Simulation summary

Crystal & Symmetry & System & Theory & Remark & Result & lab value \\
\hline
Ni6CoPd & P4/mmm, #123 & - & SevenNet-l3i5 (machine-learned potential) & - & B0 221 GPa & - \\
Cr2OSI2 & Pmm2, #25 & at 1 GPa & B3LYP & - & max. atomic spin moment ms 3.071 μ_B & - \\
MoSi4C5 & P3m1, #156 & uniaxial ε_[11-20] = +2.4%, ε⊥ = 0 & PET-OMAD-S (machine-learned potential) & - & E_strain 7.525 meV atom⁻¹; uniaxial stress (+ tensile, − compressive) 8.956 GPa & - \\
Al5Cu3AuAg & Cm, #8 & (100) plane strained biaxially by -2% & DFT-PBE & - & density of states N(E) averaged over approximately EF ± 0.2 eV 0.224 states/eV per atom; E_strain 7.850 meV atom⁻¹; average in-plane stress (tensile positive) -4.141 GPa & - \\
HfPtSe2Te2 & - & sheet, +0.75% biaxial strain in its plane & DFT (LDA) & - & mean nearest-neighbor separation 2.585 angstrom; geometric thickness (center to center of the outermost atoms) 3.416 angstrom; shortest Te nearest-neighbour distance 2.641 angstrom; maximum first-shell Te–neighbour separation r_max 2.931 angstrom & - \\
BiAu2 & Fd-3m, #227 & at 1 GPa & DFT-PBE & without LO-TO splitting & highest optical phonon frequency at Γ 176 cm-1 & - \\
Ga5InN6 & Cm, #8 & at the lattice parameters of InAl5N6 & DFT-r2SCAN & - & mh* (harmonic average over directions) 0.556 m_e & - \\
tin monosulfide & - & free-standing 2D crystal, ε_biax = +0.75% in plane & DFT-r2SCAN & doubtful: it relaxed to a cell whose proportions differ from the given one's by over 8% & mh* (harmonic average over directions) 0.921 m_e; E_strain 0.220 meV atom⁻¹; avg. in-plane σ2D (tension > 0) 0.318 N/m & - \\
Cr3FeCo3B7 & Cmcm & - & DFT-PBE & - & average volume per atom 8 Å³ per atom & - \\
Sn3HfSe8 & I-42m, #121 & (001) plane strained biaxially by +0.75% & PET-OMAD-S (machine-learned potential) & - & E_strain 0.935 meV atom⁻¹; average in-plane stress (tensile positive) 0.783 GPa & - \\
antimony trisulfide & R-3m, #166 & (0001)-plane biaxial strain: +1.5%, cell clamped out of plane & DFT (LDA) & - & E_strain 4.571 meV atom⁻¹; average in-plane stress (tensile positive) 2.046 GPa & - \\
Sc2GaN3 & I4/mmm, #139 & - & DFT-PBE & - & density 5.044 g/cm³; mean nearest-neighbor separation 2.175 angstrom; a-axis lattice constant 3.160 angstrom; c 13.29 angstrom; average nearest-neighbor distance at the 6-coordinate Ga site 2.217 angstrom & - \\
tin diselenide & I-42d, #122 & - & PET-OMat-S (machine-learned potential) & - & average volume per atom 35 Å³ per atom & SnSe2 (P-3m1): volume = 25.73 Å³/atom (diffraction) \\
WC-type MoN & P-6m2 & +3% biaxial strain in the (0001) plane & DFT (LDA) & - & average volume per atom 10 Å³ per atom & unstrained MoN (P63mc): volume = 10.01 Å³/atom (diffraction) \\
ZnCuMg & Imma, #74 & under uniaxial strain of +2% in the [100] direction & SevenNet-0 (machine-learned potential) & - & E_strain 0.959 meV atom⁻¹; uniaxial stress (+ tensile, − compressive) 0.983 GPa & - \\
ordered AlSe0.5S0.5 & - & free-standing 2D crystal & DFT-PBE & without LO-TO splitting & highest optical phonon frequency at Γ 466 cm-1 & - \\
tetragonal Ba122 & I4/mmm, #139 & (110) plane strained biaxially by -2.25% & DFT (LDA) & doubtful & density of states N(E) averaged over approximately EF ± 0.2 eV 0.628 states/eV per atom & - \\
BiZnF6 & R-3, #148 & uniaxial ε_[0001] = +2.4%, ε⊥ = 0 & PET-MAD-S 1.6 (machine-learned potential) & doubtful: it relaxed to a cell whose proportions differ from the given one's by over 8% & E_strain 1.901 meV atom⁻¹; uniaxial stress (+ tensile, − compressive) 1.709 GPa & - \\
boron nitride & - & free-standing 2D crystal, ε_biax = +2.25% in plane & DFT-PBE & - & ionization energy 5.9 eV & - \\
MoMnNi2 & P4/mmm & - & WC & not the ground state; doubtful: it includes the strain energy of another functional's geometry & formation enthalpy 0.0 eV per atom & - \\
TaAgO3 & Pm-3m & - & DFT-PBEsol & - & average volume per atom 12 Å³ per atom & TaAgO3 (R3c): volume = 12.10 Å³/atom (diffraction) \\
BaGe & Cmcm & - & DFT-PBEsol & doubtful & mean Fermi velocity ⟨vF⟩ 3.055 10⁵ m/s & - \\
B4N3P & P-6m2, #187 & - & DFT (LDA) & - & theoretical band gap Eg 0.3 eV & - \\
Al5NP2As2 & R3m & - & DFT-PBE & - & average volume per atom 20 Å³ per atom & - \\
V3Cr3C4 & P-3m1, #164 & at 5 GPa & DFT-PBEsol & - & density of states N(E) averaged over approximately EF ± 0.2 eV 0.747 states/eV per atom & - \\
Ti3SrBa2O9 & P4mm, #99 & - & rigid-ion Morse (force field) & doubtful & average volume per atom 13 Å³ per atom & - \\
tin disulfide & - & free-standing 2D crystal & LAK & - & ionization energy 7.4 eV & - \\
CsVBr3 & P63/mmc & - & SevenNet-l3i5 (machine-learned potential) & not the ground state & lowest Γ-point phonon frequency excluding acoustic modes (imaginary reported as negative) 20.33 cm-1 & - \\
AlCuNBr & I212121, #24 & - & DFT-PBEsol & doubtful: the gap is so narrow that the bands may be inverted & mh* (harmonic average over directions) 1.218 m_e & - \\
NbSeTe & P-3m1, #164 & - & PBE+D3(BJ) & without LO-TO splitting & highest optical phonon frequency at Γ 266 cm-1 & - \\
In6P2As3Sb & P3m1 & +1% biaxial strain in the (0001) plane & PET-OMAD-S (machine-learned potential) & - & average volume per atom 23 Å³ per atom & - \\
α-chromia & - & (10-10) plane strained biaxially by -2% & DFT-r2SCAN & - & max. atomic spin moment ms 2.781 μ_B; E_strain 9.832 meV atom⁻¹; average in-plane stress (tensile positive) -7.865 GPa & unstrained Cr2O3 (corundum, R-3c): ordered moment = 2.8 μB (for Cr, neutron diffraction) \\